ordered Mg₀.₅Cd₀.₅ZnSiO₄ (C2), (010) plane strained biaxially by -0.5%; PBE0@PBE; theoretical direct gap Eg,dir: 5.249 eV
19H-SiC, (0001) plane strained biaxially by -1.2%; DFT (PBE); theoretical direct gap Eg,dir: 3.083 eV; vs lab value: unstrained SiC (3C, F-43m): smallest direct gap = 6.0 eV (298 K)
ordered Mg₀.₅Cd₀.₅Ga₂O₄ (F4̄3m); WC; theoretical direct gap Eg,dir: 2.239 eV
SnSiN2O (Cc); mBJ; theoretical direct gap Eg,dir: 3.614 eV
HfGeSi₂O₈ (I4̄m2); DFT (PBEsol); theoretical direct gap Eg,dir: 1.612 eV
In₂GaAl₃N₆ (Cm), (001) plane strained biaxially by -2.25%, remaining dimensions unchanged; HSE06@PBE; theoretical direct gap Eg,dir: 3.102 eV
ordered Mg₀.₇₅Zn₀.₂₅O (Cmmm), uniaxial strain ∥ [100]: +1%; HSE06@PBE; theoretical direct gap Eg,dir: 5.003 eV
Cd3Se2Te (Cmc21), +2% biaxial strain in the (010) plane, other dimensions held; HSE06@PBE; theoretical direct gap Eg,dir: 0.967 eV
KSn4P3O12 (R3c), -1.2% biaxial strain in the (0001) plane; DFT (PBE); theoretical direct gap Eg,dir: 3.752 eV
Bi₂SeTe₂, sheet, εyy = +2%, other strain components zero, y in-plane and ⊥ shortest lattice vector; HSE06@PBE; theoretical direct gap Eg,dir: 1.680 eV
rhombohedral LaGaO3 (R-3c), +2.4% biaxial strain in the (0001) plane; WC; theoretical direct gap Eg,dir: 2.848 eV; vs lab value: unstrained LaGaO3 (Pnma): band gap = 4.4 eV
WS₂, sheet; DFT (PBE); theoretical direct gap Eg,dir: 1.817 eV
YHF₂ (P4/mmm); GW (G0W0@LDA); theoretical direct gap Eg,dir: 7.842 eV
stishovite (SiO2) (P42/mnm), +1.5% shear strain between [110] and [001]; HSE06@PBE; theoretical direct gap Eg,dir: 7.513 eV; vs lab value: unstrained SiO2 (P42/mnm): optical gap = 8.75 eV (single crystal, 290 K, optical absorption threshold)
ScY₃O₆ (R3); DFT (PBE); theoretical direct gap Eg,dir: 4.751 eV
W2Mo2S3Se5 (P3m1), -1.6% biaxial strain in the (0001) plane; HSE06@PBE; theoretical direct gap Eg,dir: 1.858 eV
Hf2Sn2S7Se (Cm); DFT (PBE); theoretical direct gap Eg,dir: 0.280 eV
Sr₃AsSb (Pm3̄m), at 1.5 GPa; DFT (PBEsol); theoretical direct gap Eg,dir: 0.232 eV
In4S5Se (C2), at 1 GPa; PW91 (remark: doubtful: the gap is so narrow that the bands may be crossed or inverted); theoretical direct gap Eg,dir: 0.221 eV
LaLuO3 (P3m1); DFT-LDA; theoretical direct gap Eg,dir: 4.318 eV; vs lab value: LaLuO3 (perovskite, Pnma): optical gap = 5.6 eV
ordered W₀.₅Mo₀.₅S₂ (P6̄m2); DFT-LDA; theoretical direct gap Eg,dir: 1.552 eV; vs lab value: W0.5Mo0.5S2 (alloy, P63/mmc): smallest direct gap = 1.85 eV (photoluminescence)
Si₂C₃ (I4̄m2), uniaxial strain ∥ [001]: +1.2%; LAK; theoretical direct gap Eg,dir: 2.417 eV
α-GaN, uniaxial strain ∥ [11̄00]: -1%; PBE0@PBE; theoretical direct gap Eg,dir: 3.850 eV; vs lab value: unstrained GaN (2H, P63mc): band gap = 3.4 eV
LaBiAl₂O₆ (I4̄2m), (001) plane strained biaxially by +1.2%; SCAN; theoretical direct gap Eg,dir: 2.809 eV